{"formula": "CsInTiCl6", "sg": "F-43m", "xc": "DFT-HSE06", "theoretical least direct gap [eV]": 2.02}
{"formula": "YZnSi", "sg": "P-6m2, No. 187", "xc": "DFT-r2SCAN", "net moment [μB per atom]": 0.00}
{"formula": "YHTe", "sg": "P-6m2, No. 187", "xc": "r2SCAN+rVV10", "energy of formation [eV per atom]": -1.37}
{"formula": "lithium metatitanate", "sg": "Cmc21, No. 36", "xc": "DFT-r2SCAN", "energy of formation [eV per atom]": -2.80, "lab value": "Li2TiO3 (A): formation enthalpy -1670.7 kJ/mol (298 K)"}
{"formula": "Li10Hf2MoN8", "sg": "P21, No. 4", "xc": "DFT-r2SCAN", "volume [Å³ per atom]": 9.9}
{"formula": "CdSnS3", "sg": "R-3, No. 148", "xc": "r2SCAN+rVV10", "energy of formation [eV per atom]": -0.59}
{"formula": "thallium oxychloride", "sg": "Pmmn, No. 59", "case": "start: r²SCAN", "xc": "G0W0@r2SCAN", "least direct gap by G0W0 from r2SCAN [eV]": 1.92, "excess of the least direct gap over the band gap by G0W0 from r2SCAN [eV]": 0.31}
{"formula": "magnesium indium selenide", "sg": "R-3m, No. 166", "xc": "r2SCAN+rVV10", "static permittivity": 10.3}
{"formula": "CrS", "sg": "Fm-3m", "xc": "DFT-r2SCAN", "energy of formation [eV per atom]": -0.89, "lab value": "CrS (phase not stated): formation enthalpy -155.7 kJ/mol (298 K)"}
{"formula": "Li2HgSiTe4", "sg": "I-4, No. 82", "xc": "r2SCAN, static, by perturbation theory", "powder-averaged static d [pm/V]": 55.16, "largest static d for like polarisations [pm/V]": 75.36}
{"formula": "PdPt3S4", "sg": "Cmmm, No. 65", "xc": "r2SCAN+rVV10", "density-of-states mass of the electrons [mₑ]": 1.06, "electron mass in the lightest direction [mₑ]": 0.64, "electron mass in the heaviest direction [mₑ]": 1.32, "electrons' distance to the next band at their edge [eV]": 1.21, "density-of-states mass of the holes [mₑ]": 2.17, "hole mass in the lightest direction [mₑ]": 0.36}
{"formula": "HgCdO2", "sg": "R-3m", "xc": "r2SCAN+rVV10", "energy of formation [eV per atom]": -0.89}
{"formula": "SmB2C2", "sg": "P4/mbm", "xc": "DFT-r2SCAN", "remark": "4f moments left out", "net moment [μB per atom]": 0.00}
{"formula": "Ag2GeS3", "sg": "Cmc21", "xc": "DFT-HSE06", "volume [Å³ per atom]": 22.7, "lab value": "volume 22.06 Å³/atom (diffraction)"}
{"formula": "Ca2Cu12Al5", "sg": "R-3m", "xc": "DFT-r2SCAN", "energy of formation [eV per atom]": -0.20}
{"formula": "ThTcBN", "sg": "P4/nmm, No. 129", "xc": "DFT-r2SCAN", "remark": "the magnetic order is undecided", "largest atomic moment [μB]": 0.35, "magnetisation [T]": 0.09, "size of the spin polarisation at Fermi level [%]": 18, "lead of parallel spins over the best other order [meV per magnetic atom]": -0.9}
{"formula": "calcium zirconate", "sg": "R3c, No. 161", "case": "temperature: 300", "xc": "Boltzmann equation in PBEsol", "mean lattice thermal conductivity at 300 K by the Boltzmann equation in PBEsol [W/(m K)]": 8.05, "lattice thermal conductivity in its worst direction at 300 K by the Boltzmann equation in PBEsol [W/(m K)]": 7.82, "ratio of the best direction's lattice thermal conductivity to the worst's at 300 K by the Boltzmann equation in PBEsol": 1.04, "mean width of the phonons, as a share of their frequency, at 300 K by the Boltzmann equation in PBEsol [%]": 2.0, "share of the lattice thermal conductivity that is tunnelling between modes at 300 K by the Boltzmann equation in PBEsol [%]": 6, "lab value": "CaZrO3 (Pnma): thermal conductivity 4.6 W/(m K) (commercial dielectric ceramic grade)"}
{"formula": "Cs2Li2HfTe4", "sg": "C2/m", "xc": "DFT-r2SCAN", "volume [Å³ per atom]": 33.7}
{"formula": "LaAg2Si2", "sg": "I4/mmm, No. 139", "xc": "DFT-r2SCAN", "volume [Å³ per atom]": 19.8, "lab value": "volume 19.63 Å³/atom (diffraction)"}
{"formula": "BaZr(AsO4)2", "sg": "C2/m, No. 12", "xc": "r2SCAN+rVV10", "density [g/cm³]": 4.49, "energy above competing phases [meV/atom]": 4, "cohesive energy [eV/atom]": 5.52}
{"formula": "Pb2DySbO6", "sg": "R3, No. 146", "xc": "DFT-r2SCAN", "density [g/cm³]": 9.05, "energy above competing phases [meV/atom]": 18}
{"formula": "germanium dichloride", "sg": "Pnma, No. 62", "xc": "DFT-r2SCAN", "hole mass in the heaviest direction [mₑ]": 3.24, "holes' distance to the next band at their edge [eV]": 0.14, "electrons' least distance to the next band, among the states near their edge [eV]": 0.00, "holes' least distance to the next band, among the states near their edge [eV]": 0.07, "mean mass of the heavier carrier in r2SCAN [mₑ]": 2.29, "ratio of the heavier carrier's mean mass to the lighter one's in r2SCAN": 2.88}
{"formula": "RaIF", "sg": "P4/nmm, No. 129", "xc": "r2SCAN+rVV10", "energy of formation [eV per atom]": -3.17}
{"formula": "FrB3O5", "sg": "C2/c, No. 15", "xc": "DFT-r2SCAN", "theoretical band gap [eV]": 6.00}